Computed values

With SevenNet-l3i5 (machine-learned potential), we obtain for Pb$_4$SnSe$_5$ (space group I4/mmm) a shear modulus (Hill average) of 21.38 GPa, a Young's modulus (Hill average) of 55.50 GPa, an elastic constant C11 of 73.15 GPa, an elastic constant C12 of 47.46 GPa, an elastic constant C13 of 16.64 GPa and an elastic constant C33 of 103.7 GPa.

Calculations on HfSnGe$_2$O$_8$ (space group I$\bar{4}$) with PW91 (remark: doubtful: it includes the strain energy of another functional's geometry) yield an energy of formation of -2.05 eV per atom.

With PBEsol, we obtain for Cu a transverse speed of sound in a polycrystal of 2.525 km/s and an elastic Debye temperature of 374.7 K. Measurements on it find a transverse speed of sound of 2245 m/s (polycrystal, unstressed, polarized perpendicular to later stress axis, EMAR) and a Debye temperature of 340 K (approximate value).

With rSCAN, we obtain for BaSrNiAsO$_6$ (space group I$\bar{4}$m2) (remark: doubtful) a density of states within about 0.4 eV of the Fermi level of 0.255 states/eV per atom.

With r²SCAN+rVV10, we obtain for ordered Zr$_{1.5}$Ti$_{1.5}$CN$_2$ (space group Cm) (+3% uniaxial strain along [010]) a density of states within about 0.4 eV of the Fermi level of 0.339 states/eV per atom.

With r2SCAN, we obtain for ordered Ge$_{0.5}$Si$_{4.5}$C$_2$ (space group Cm) a lattice constant a of 15.03 Å, a lattice constant b of 3.394 Å, a lattice constant c of 8.458 Å, a density of 3.120 g/cm³, a mean distance to the nearest neighbour of 1.960 Å and a β of the conventional cell of 112.9 °.

Calculations on quartz-type GeO$_2$ (+2% biaxial strain in the (0001) plane) with PBEsol yield a static permittivity of 6.3. Measurements on unstrained GeO2 (P42/mnm) find a static permittivity of 14.5 (single crystal, in the basal plane, infrared reflectance).

Calculations on fluorite CdF$_2$ with PBEsol yield a theoretical smallest direct gap of 3.393 eV. When it is measured, the smallest direct gap is 8.4 eV.

Calculations on t-HfO$_2$ with AM05 (remark: doubtful: the result may have an error that comes from the set-up or the analysis) yield a mean electron mass of 0.82 electron masses.

With LDA, we obtain for vulcanite CuTe an energy of formation of 0.05 eV per atom. In the lab, it shows a formation enthalpy of -23.5 kJ/mol (give or take 0.016, at 298 K, from the electromotive force of cells).

With LDA, we obtain for FeSi-type MnSi (remark: doubtful: it includes the strain energy of another functional's geometry) an energy of formation of -0.47 eV per atom. As measured, MnSi (P213) has a formation enthalpy of -60 kJ/mol.

With SCAN, we obtain for Li$_8$VO$_6$ (space group R$\bar{3}$) (+2% biaxial strain in the (0001) plane) a largest spin moment on one atom of 1.025 μB.

Calculations on RbAlPBr (space group Cc) (+1.5% biaxial strain in the (100) plane) with PBE+D3(BJ) yield a mean electron mass of 0.29 electron masses.

With PBE, we obtain for NiCO$_3$ (space group R$\bar{3}$c) (remark: not the ground state) a volume of 9.2 Å³ per atom. In experiments on NiCO3 (R-3c), the volume is 8.98 Å³/atom (diffraction).

Calculations on ScTaPd$_2$Si$_2$ (space group R3m) with GW (G0W0 from PBEsol) yield a theoretical band gap of 0.86 eV.

Calculations on ZnGeSi2N4 (space group #82) (-2% uniaxial strain along [001]) with PBEsol (remark: doubtful) yield a density of states within about 0.2 eV of the Fermi level of 0.075 states/eV per atom.

With PBE, we obtain for Mn (space group Fmmm) a volume of 11.2 Å³ per atom. Experimentally, Mn (I-43m) has a volume of 12.20 Å³/atom (diffraction).

Calculations on SnGeSi2O8 (space group Pmmm) with r2SCAN yield a mean electron mass of 0.33 electron masses.

With HSE06, we obtain for Al2S2Se (space group P-3m1) a theoretical band gap of 1.30 eV.

With PBEsol, we obtain for CdFeO$_2$ (space group P4/mmm) (on the lattice of MgCdO2) a longitudinal speed of sound in a polycrystal of 5.500 km/s, a transverse speed of sound in a polycrystal of 2.364 km/s and an elastic Debye temperature of 351.5 K.

Calculations on β-BiI with PET-OMat-S+D3(BJ) (machine-learned potential) yield a volume of 39.3 Å³ per atom. In experiments on it, the volume is 39.78 Å³/atom (diffraction).

Calculations on L12 VRh$_3$ with PW91 yield an energy of formation of -0.38 eV per atom.

Calculations on Cu$_3$VSe$_2$S$_2$ (space group Cmm2) with PBEsol yield a theoretical band gap of 0.85 eV.

With PET-OMat-S+D3(BJ) (machine-learned potential), we obtain for beta-Sn$_3$N$_4$ (-2% biaxial strain in the (11-20) plane) a volume of 16.5 Å³ per atom.

With r2SCAN, we obtain for Sn$_2$C$_3$Si$_3$ (space group Cm) (+0.75% uniaxial strain along [001]) a lattice constant a of 11.40 Å, a lattice constant b of 3.463 Å, a lattice constant c of 6.286 Å, a density of 4.824 g/cm³, a mean distance to the nearest neighbour of 1.914 Å and a shortest distance from C to its first shell of neighbours of 1.540 Å.

With AM05, we obtain for ordered CdSe$_{0.25}$Te$_{0.75}$ (space group Cm) a volume of 32.7 Å³ per atom.

Calculations on ZrSi$_2$N$_4$ (space group I$\bar{4}$2d) with SevenNet-0 (machine-learned potential) yield a volume of 10.8 Å³ per atom.

With PET-OMat-S (machine-learned potential), we obtain for ordered Ga$_{0.4}$Al$_{0.6}$Sb (space group Cm) a volume of 30.2 Å³ per atom.

With AM05, we obtain for rock-salt KI (-1.5% uniaxial strain along [110]) a theoretical band gap of 4.04 eV. When unstrained KI (Fm-3m) is measured, the band gap is 6.3 eV.

With PBE, we obtain for PtPdNi$_2$Ge$_4$ (space group Pm) (-1% biaxial strain in the (001) plane) a density of states within about 0.2 eV of the Fermi level of 0.318 states/eV per atom, an energy relative to the unstrained cell of 1.989 meV/atom and a mean in-plane stress, positive in tension of -2.025 GPa.

With SevenNet-0 (machine-learned potential), we obtain for NiCuAl$_2$ (space group P3m1) an elastic constant C44 of 32.43 GPa, a Poisson's ratio (Hill average) of 0.380, a longitudinal speed of sound in a polycrystal of 5.909 km/s, a transverse speed of sound in a polycrystal of 2.596 km/s and an elastic Debye temperature of 366.1 K.

With PBE, we obtain for ilmenite MgTiO$_3$ a volume of 10.7 Å³ per atom. As measured, MgTiO3 (R-3) has a volume of 10.25 Å³/atom (diffraction).